r²SCAN gives hexagonal Sc<sub>3</sub>Ni<sub>2</sub>In<sub>4</sub> in P-6 a DOS within ~0.4 eV of E<sub>F</sub> of 0.379 states/eV per atom.
r²SCAN predicts that Cl substituting for O (6-fold site) in orthorhombic SrCu<sub>2</sub>O<sub>3</sub> in Cmmm (1 of 18 replaced) has a DOS within ~0.4 eV of E<sub>F</sub> of 0.311 states/eV per atom.
HSE gives orthorhombic CdHg<sub>2</sub>STe<sub>2</sub> in Cmc2<sub>1</sub> an atomic volume of 31.8 Å^3/atom.
r²SCAN predicts that the (100) surface of tetragonal BaMg<sub>2</sub>AgZn in I4mm (4.6-Å-thick slab) has a mean nearest-neighbour distance of 2.802 Å, a geometric slab thickness excluding atomic radii of 2.904 Å and a minimum interatomic distance of 2.583 Å.
LDA predicts that Se substituting for Cl (site 2 of 3) in triclinic MoSCl<sub>3</sub> in P-1 (1 of 24 replaced) has a calculated energy of the lowest unoccupied state relative to the highest occupied state of 0.255 eV.
r2SCAN+rVV10 predicts that a neutral Si vacancy defect (next to 6 Si, 2 Ti, 2 V and 2 Zr) in triclinic ZrTiV<sub>2</sub>Si<sub>8</sub> in P1 (36-atom supercell, referenced to the pure elements) (remark: doubtful: it includes the strain energy of another functional's geometry) has an energy of formation of 0.27 eV.
PBEsol+SOC gives the (110) surface plane of Heusler DyAu2In (t_film = 4.9 Å) (remark: doubtful) a DOS within ~0.2 eV of E<sub>F</sub> of 1.854 states/eV per atom.
r²SCAN gives the (010) surface of monoclinic AuAg<sub>3</sub> in C2/m (4.3-Å-thick slab) a mean nearest-neighbour distance of 2.824 Å, a geometric slab thickness excluding atomic radii of 2.836 Å and a minimum interatomic distance of 2.777 Å.
r²SCAN predicts that In substituting for Ag in tetragonal Mg<sub>2</sub>Au<sub>2</sub>Ag in P4/mbm (1 of 8 replaced) has a DOS within ~0.4 eV of E<sub>F</sub> of 0.284 states/eV per atom.
r2SCAN+SOC gives Hf substituting for La in LaZnSbS in R-3m (1 in 8) (remark: doubtful: it includes the strain energy of another functional's geometry) a substitution energy E<sub>sub</sub> of 2.87 eV.
GW (G0W0@PBE) gives zircon-type ScVO4 in I41/amd a calculated minimum direct band gap of 4.771 eV. In experiments on it, the optical gap is 3.49 eV (77 K, lowest band of the luminescence excitation spectrum).
PET-OMat-S (machine-learned potential) gives monoclinic Sr<sub>5</sub>Sn<sub>2</sub> in C2/c a bulk modulus B<sub>0</sub> of 20 GPa.
optB88-vdW predicts that the (110) surface of SnGe2 in Imma (11.9 Å film, hydrogen-capped) has an electron affinity χ of 4.02 eV.
GGA-PBEsol gives cubic MgRuCoGe in F-43m a DOS within ~0.2 eV of E<sub>F</sub> of 0.613 states/eV per atom, a mean carrier speed at the Fermi energy of 4.124 10⁵ m/s, a shear modulus (VRH average) of 86.42 GPa, an isotropic Young's modulus in the Voigt–Reuss–Hill (VRH) scheme of 223.8 GPa, an elastic modulus C<sub>11</sub> of 291.4 GPa and an elastic modulus C<sub>12</sub> of 127.0 GPa.
HSE gives the (100) surface of orthorhombic CuBiSF<sub>2</sub> in Cmcm (7.7-Å-thick slab) a mean nearest-neighbour distance of 2.183 Å, a geometric slab thickness excluding atomic radii of 6.654 Å and a minimum interatomic distance of 2.153 Å.
PET-OMat-S (machine-learned potential) gives the (010) surface of monoclinic In<sub>2</sub>Ga<sub>2</sub>N<sub>3</sub>As in Cm (5.1-Å-thick slab) a surface formation energy of 0.70 J/m^2.
HSE gives the (001) surface of orthorhombic NaIn<sub>2</sub>I<sub>3</sub> in Immm (7.2-Å-thick slab) a calculated minimum direct band gap of 2.277 eV.
r²SCAN predicts that Pb substituting for Ti in B11 TiAu in P4/nmm (1 in 16) has a length of lattice vector a of 3.341 Å, a c-axis lattice parameter of 6.124 Å, a mean dopant–neighbour distance over the 14 closest atoms of 3.054 Å and a ΔV/V (per-atom volumes) of 1.539 %.
HSE predicts that monoclinic Cd<sub>2</sub>Hg<sub>3</sub>STe<sub>4</sub> in Cm has a calculated largest energy gap near the Fermi level of 0.222 eV and a calculated energy of the lowest unoccupied state relative to the highest occupied state of 0.222 eV.
HLE17 gives the (110) surface of tetragonal SrAuAs in I4<sub>1</sub>md (6.2-Å-thick slab) an electron affinity χ of 3.65 eV.
HSE gives the (100) surface of double perovskite strontium copper tungstate (5.4-Å-thick slab) an electron affinity χ of 3.91 eV.
HSEsol predicts that the (010) surface of Ga2S2Te in Cc (6.9 Å film) has a calculated minimum direct band gap of 1.937 eV.
MEAM (force field) predicts that orthorhombic PdCu<sub>5</sub> in Cmmm has an atomic volume of 11.9 Å^3/atom.
SevenNet-l3i5 (machine-learned potential) predicts that tetragonal Ge<sub>3</sub>Si<sub>5</sub> in I-42m has a ΔH<sub>f</sub> of 0.01 eV atom⁻¹.
GGA-PBEsol gives cubic Ti<sub>2</sub>MoRh in Fm-3m a calculated VBM–CBM gap of 0.00 eV.
GGA-PBEsol predicts that the (010) surface of MgCdS2 in Pna21 (12.2 Å film) has an ionisation energy of 6.38 eV.
r2SCAN+D3(BJ) predicts that neutral Cu on the Al site in cubic CuInAl<sub>4</sub>O<sub>8</sub> in F-43m (56-atom supercell, referenced to the pure elements) has an energy of formation of 5.23 eV.
TM gives monoclinic Mn<sub>2</sub>Co<sub>2</sub>Ni<sub>5</sub> in C2/m (remark: doubtful: it includes the strain energy of another functional's geometry) a ΔH<sub>f</sub> of -0.02 eV atom⁻¹.
LDA (VWN) gives CsCl-type NpAs in Pm-3m a magnetic moment per atom of 1.92 μ_B/atom.
rev-vdW-DF2 gives an atomically thin sheet of tetragonal PuOI in P4/nmm (2-layer) (remark: doubtful) a work function of 4.50 eV.
r2SCAN+SOC predicts that a neutral Al vacancy defect (next to 2 Al and 10 Pt) in monoclinic Pt<sub>11</sub>Al<sub>5</sub> in P2/m (32 atoms per supercell) has a DOS within ~0.4 eV of E<sub>F</sub> of 0.444 states/eV per atom.
HSE predicts that a neutral Mo vacancy defect in rhombohedral Mo<sub>2</sub>Ru<sub>4</sub>CuAl in R-3m (32 atoms per supercell) has a DOS within ~0.4 eV of E<sub>F</sub> of 0.370 states/eV per atom.